Computed values

Q: What does r2SCAN meta-GGA give for a neutral vacancy on the niobium sublattice (3-fold site) in Ta3Nb2VN6 (P3) (pure-element reservoirs, 36-atom supercell) (remark: doubtful: it includes the strain energy of another functional's geometry)?
A: The defect formation energy is 5.09 eV.

Task: estimate the DFT-LDA result for a (1 1 0) slab of zinc-blende gallium monophosphide (F-43m) (9.7 Å thin film).
Answer: electron affinity 4.59 eV
Experiment gives it an electron affinity of 3.74 eV ((110) face, photoemission ionisation energy less the band gap).